Simulation summary

1. ScCr2AlO6 (R3): HSE06 G<sub>H</sub> 120.8 GPa, polycrystalline Young's modulus (Hill) 308.6 GPa, C<sub>11</sub> 396.1 GPa, C<sub>12</sub> 169.6 GPa, C<sub>13</sub> 147.9 GPa, C<sub>33</sub> 355.8 GPa
2. TlAgSe (P4/nmm): rev-vdW-DF2 cell volume per atom 25.3 Å³/atom [experiment: TlAgSe (Pnma): volume 25.11 Å³/atom (diffraction)]
3. OsP<sub>4</sub> (C222<sub>1</sub>): MACE-MPA-0 (machine-learned potential) bulk modulus B<sub>0</sub> 168 GPa
4. C<sub>52</sub>H<sub>46</sub>S<sub>4</sub> (P-1): LDA (remark: doubtful) electron effective mass m* 2.46 m0
5. Ni<sub>3</sub>AuInBi (P-6m2): OFR2 (remark: doubtful: it includes the strain energy of another functional's geometry) E<sub>f</sub> 0.27 eV per atom
6. CaMgPb2P4 (Aem2): MACE-MPA-0 (machine-learned potential) cell volume per atom 29.1 Å³/atom
7. YLuIn<sub>2</sub>O<sub>6</sub> (P-3m1): MACE-MPA-0 (machine-learned potential) C<sub>44</sub> 70.08 GPa, Poisson's ratio ν<sub>H</sub> in the Hill approximation 0.329, longitudinal sound velocity v<sub>l</sub> (polycrystalline) 5.885 km/s, v<sub>t</sub> (polycrystal) 2.974 km/s, Debye temperature derived from elastic moduli 409.1 K
8. Cs<sub>4</sub>BeAs<sub>2</sub> (R-3m): SevenNet-0 (machine-learned potential) bulk modulus B<sub>0</sub> 14 GPa
9. KUO<sub>3</sub> (Pm-3m): r2SCAN total magnetic moment per atom 0.20 μB/atom
10. GaAl3N4 (P-43m): GW (G0W0 from PBE) calculated lowest direct band-gap energy E<sub>dir</sub> 4.759 eV [experiment: Al0.75Ga0.25N (alloy, wurtzite, P63mc): band gap 5.25 eV (film, 300 K, deep-UV photoluminescence)]
11. MnFeGe<sub>2</sub> (Cmmm): PBEsol density 8.980 g cm⁻³, average nearest-neighbor distance 2.478 Å
12. Zr2S3Se (Fmm2), at 16 GPa: rVV10 cell volume per atom 17.2 Å³/atom
13. CaAgGe (P6<sub>3</sub>/mmc): LDA density of states N(E) averaged over approximately E<sub>F</sub> ± 0.2 eV 0.406 states/eV per atom
14. Ca<sub>3</sub>Cd<sub>2</sub>AsP<sub>3</sub> (Cm): r2SCAN density 4.146 g cm⁻³, average nearest-neighbor distance 2.665 Å, length of lattice vector a 15.41 Å, lattice parameter b 4.257 Å, lattice parameter c 6.800 Å, conventional unit-cell parameter β 112.9 degrees
15. TaW₂ReS₈ (Cm), +1% uniaxial strain along [001]: r²SCAN+D3(BJ) density of states N(E) averaged over approximately E<sub>F</sub> ± 0.4 eV 0.330 states/eV per atom, strain energy E<sub>s</sub> 1.154 meV atom⁻¹, axial stress under uniaxial loading (tensile positive) 2.023 GPa
16. ordered CdSe<sub>0.5</sub>Te<sub>0.5</sub> (P-4m2), +1% [100] uniaxial strain: r2SCAN calculated E<sub>g</sub> 0.90 eV